DFT results

* Sc2InYN4 (P4mm, tetragonal): BEEF-vdW volume 13 Å³/atom
* InGa5P5Sb (P3m1), +1.2% biaxial strain in the (0001) plane: optB88-vdW volume 24 Å³/atom
* ReMoSSe3 (P3m1, trigonal): rVV10 volume 20 Å³/atom
* Nb (Fddd), at 6 GPa: GFN1-xTB (tight binding) volume 18 Å³/atom; vs experiment: Nb (Im-3m) at ambient pressure: volume 17.98 Å³/atom (diffraction)